According to optB88-vdW, epsilon-indium monoselenide has a volume of 30.3 Å³ per atom. According to DFT-PBEsol, Ba₂InVO₆ (space group #123) has a volume of 13.4 Å³ per atom. At the DFT-r2SCAN level, HfZrMo₄N₆ (space group #149) shows a volume of 10.6 Å³ per atom. At the r²SCAN+D3(BJ) level, diarsenic trisulfide (As₂S₃) (space group #12) shows a volume of 21.7 Å³ per atom. Experimentally, As2S3 (P21/c) has a volume of 23.14 Å³/atom (diffraction). According to r²SCAN+D3(BJ), ordered GaTe₀.₅Se₀.₅ (space group #156) has a volume of 27.4 Å³ per atom. According to PET-OMAD-S (machine-learned potential), Ag5CdSn2 (space group Pmm2) has a volume of 18.7 Å³ per atom. According to DFT (LDA), hexagonal molybdenum phosphide has a volume of 14.0 Å³ per atom. When it is measured, the volume is 14.35 Å³/atom (diffraction). According to DFT (LDA), FeCoB (space group #46) (-1.5% biaxial strain parallel to (001)) has a volume of 8.2 Å³ per atom. At the DFT-r2SCAN level, Hg₂Be₂S₃Se (space group #156) shows a volume of 20.6 Å³ per atom. At the GFN1-xTB (tight binding) level, Ga₆NAs₅ (space group #156) shows a volume of 22.1 Å³ per atom. According to DFT-PBE, CaAgAs (space group P63/mmc) has a volume of 23.1 Å³ per atom. When CaAgAs (P-62m) is measured, the volume is 21.32 Å³/atom (diffraction). At the PET-MAD-S 1.6 (machine-learned potential) level, YSc₂AlN₄ (space group #139) shows a volume of 11.6 Å³ per atom. At the DFT-PBE level, LuIn₃ (space group #221) shows a volume of 24.7 Å³ per atom. Experiment gives it a volume of 23.59 Å³/atom (diffraction). According to DFT-PBEsol, Ag₂Cl₃ (space group #167) has a volume of 21.9 Å³ per atom. According to DFT (LDA), Mg₂TiSiO₆ (space group #146) (uniaxially strained by +2% along [0001]) has a volume of 9.4 Å³ per atom. At the MEAM (force field) level, PtNi₃ (space group #12) shows a volume of 12.1 Å³ per atom. According to PBE+D3(BJ), ordered WSe₁.₇₅Te₀.₂₅ (space group #8) (-2.4% biaxial strain parallel to (100)) has a volume of 19.7 Å³ per atom. According to PET-OMat-S (machine-learned potential), ScCoO₃ (space group #62) (under 3 GPa) has a volume of 9.3 Å³ per atom. According to DFT-PBEsol, Heusler TiFe₂Sn (space group #225) (+1% biaxial strain parallel to (001)) has a volume of 13.5 Å³ per atom. Experiment gives unstrained TiFe2Sn (Fm-3m) a volume of 13.96 Å³/atom (diffraction). According to DFT (LDA), Hf₄Al₂CN (space group #164) (+1.5% biaxial strain parallel to (0001)) has a volume of 15.7 Å³ per atom. According to PET-OMat-S (machine-learned potential), cadmoindite (cadmium indium sulfide) has a volume of 23.9 Å³ per atom. Experimentally, CdIn2S4 (Fd-3m) has a volume of 22.48 Å³/atom (diffraction). According to DFT-PBE, gallium-II (space group #220) (uniaxially strained by +3% along [110]) has a volume of 19.1 Å³ per atom. In the lab, unstrained Ga (Cmcm) shows a volume of 18.63 Å³/atom (220 K, diffraction). According to DFT-PBE, Si₂GeP₄ (space group #11) has a volume of 22.5 Å³ per atom. At the PET-MAD-S 1.6 (machine-learned potential) level, ordered NiGe₀.₅Si₀.₅ (space group #31) (uniaxially strained by +0.75% along [001]) shows a volume of 12.6 Å³ per atom. According to DFT (LDA), titanium monosilicide (TiSi) (space group #65) has a volume of 13.8 Å³ per atom. At the DFT-PBE level, Au₂CuInSn (space group #156) shows a volume of 20.7 Å³ per atom. At the MACE-MPA-0 (machine-learned potential) level, SbAlPAs (space group #156) (remark: doubtful: it relaxed to a cell whose proportions differ from the given one's by over 8%) shows a volume of 30.1 Å³ per atom. At the rev-vdW-DF2 level, Ge₂Au₂Te₅ (space group #164) (uniaxially strained by -0.8% along [1-100]) shows a volume of 25.7 Å³ per atom. According to DFT-PBE, Mo₆IrPt (space group #200) has a volume of 15.6 Å³ per atom. According to DFT-r2SCAN, HfZrTi₂W₈ (space group #156) has a volume of 17.8 Å³ per atom. According to TPSS, WC-type molybdenum mononitride has a volume of 10.2 Å³ per atom. In experiments on MoN (P63mc), the volume is 10.01 Å³/atom (diffraction). At the MACE-MPA-0 (machine-learned potential) level, MnFePtNi (space group #47) shows a volume of 13.1 Å³ per atom.